PET-OMAD-S (machine-learned potential) gives SnSi3 (R3m) (+1.5% uniaxial strain along [11-20]) a V/N of 23.4 Å3/atom.
DFT-PBEsol predicts that D022 Pd3V (I4/mmm) has a V/N of 14.0 Å3/atom. Measurements on it find a volume of 14.34 Å³/atom (diffraction).
DFT (r2SCAN) gives BaFCl (P4/nmm) a V/N of 23.3 Å3/atom. In experiments on it, the volume is 23.56 Å³/atom (diffraction).
DFT-PBEsol gives Ni7Pd (C2/m) a V/N of 11.0 Å3/atom.